IrPt [P4/nmm]; r²SCAN; enthalpy of formation 0.01 eV atom⁻¹
Pt$_{9}$GaAl$_{2}$ [P4/mmm]; r²SCAN; average atomic basin volume of platinum from Bader analysis 17.4 Å³; average atomic basin volume of gallium from Bader analysis 10.4 Å³; average atomic basin volume of aluminum from Bader analysis 5.1 Å³
CoTaNbO6 [P42nm]; r2SCAN+U shifted to the HSE06 gap; n$_{⊥c}$ (λ = 589 nm) 2.37; real part of the refractive index for E ∥ c at 589 nm 2.44
RbCuHg2I6 [P1]; r2SCAN+rVV10; 5p-projected electron count per I site in the occupied bands 5.5; occupied I 5p band centre relative to the VBM -2.33 eV
Pd$_{3}$Au$_{4}$Bi [I4/mmm]; r²SCAN; R at λ = 450 nm 56 %; R at λ = 550 nm 62 %; R at λ = 633 nm 64 %; R at λ = 650 nm 65 %
C$_{14}$H$_{20}$ClIrN$_{2}$S [P-1]; r2SCAN+rVV10 shifted to the HSE06 gap; direct absorption edge (α = 1 μm⁻¹) 3.12 eV; calculated blueshift of the absorption onset from the bandgap 0.06 eV; direct absorption edge (α = 10 μm⁻¹) 3.50 eV; absorption coefficient at 589 nm from direct transitions 0.00 per μm; theoretical maximum power conversion efficiency of a 0.5 μm thick solar cell from direct absorption 2.5 %
WTeS [F-43m]; r²SCAN; W magnetic moment 0.19 μ_B
BFO [Pm]; r2SCAN+U; mean atomic volume 13.6 Å³/atom [observed: BiFeO3 (R3c): volume 12.46 Å³/atom (298 K, diffraction)]
Cs$_{3}$CeAc$_{2}$O$_{6}$ [C2/m]; r2SCAN+U shifted to the HSE06 gap; refractive index n for 589 nm light polarised normal to (001) 1.88; refractive index along the a axis at 589 nm 1.94; refractive index n$_{b}$ at 589 nm 1.94
CuZnF$_{5}$ [P2$_{1}$/c]; r²SCAN; magnitude of the Zn quadrupole coupling constant 17.0 MHz; maximum zinc nuclear quadrupole resonance (NQR) frequency 4.87 MHz
BaSrTeSe [R3m]; r2SCAN+rVV10; 11 component of the elastic stiffness tensor in Voigt notation 66.7 GPa; 12 component of the elastic stiffness tensor in Voigt notation 20.2 GPa; 13 component of the elastic stiffness tensor in Voigt notation 27.8 GPa; 33 component of the elastic stiffness tensor in Voigt notation 60.7 GPa; 44 component of the elastic stiffness tensor in Voigt notation 32.1 GPa; 14 component of the elastic stiffness tensor in Voigt notation 10.8 GPa
CuPdSe [C2/m]; r²SCAN; 46 component of the elastic stiffness tensor in Voigt notation -5.4 GPa
TlY(SeO$_{4}$)$_{2}$ [P-3m1]; r²SCAN; minimum selenium–oxygen bond distance d$_{min}$ 1.61 Å; minimum yttrium–oxygen bond distance d$_{min}$ 2.22 Å; minimum thallium–oxygen bond distance d$_{min}$ 3.10 Å
Ag$_{2}$CdSiSe$_{2}$S$_{2}$ [Fmm2]; r²SCAN; effective mass of holes in the a direction 0.41 m_0; hole effective mass along [010] 1.3 m_0; hole effective mass along the c axis 12 m_0
monoclinic praseodymium aluminum borate; r²SCAN; 46 component of the elastic stiffness tensor in Voigt notation 11.4 GPa
Cu$_{4}$Au$_{4}$Zn$_{3}$ [Immm]; r²SCAN; worst-axis resistivity scaling figure of merit ρ$_{0}$ × λ 10.8 ×10⁻¹⁶ Ω m²